Simulation summary

| Compound | Symmetry | Functional | Remark | E_form [eV/atom] | experimental value |
|---|---|---|---|---|---|
| AuRb₃Br₂ | I4/mmm | PET-OMat-S (machine-learned potential) | - | -1.34 | - |
| BaAuZnGe2 | I4mm | DFT-LDA | - | -0.48 | - |
| Zn₃CdO₄ | P4̄m2 | MACE-MPA-0 (machine-learned potential) | - | -1.45 | - |
| Mg2Pb4S5Se | Pmm2 | r2SCAN+SOC | - | -0.86 | - |
| ZnCN₂ | R3̄m | vdW-DF3-opt1 | - | -0.10 | - |
| Zn₃HfTi₂ | P4/mmm | r2SCAN meta-GGA | - | -0.23 | - |
| CrP | Cmcm | rev-vdW-DF2 | doubtful: it includes the strain energy of another functional's geometry | -0.29 | CrP (Pnma): formation enthalpy -124.2 kJ/mol, or -0.6434 eV/atom (298.15 K, chemical vapour transport equilibria) |
| InSnRbF₆ | P1 | DFT (PBEsol) | - | -2.49 | - |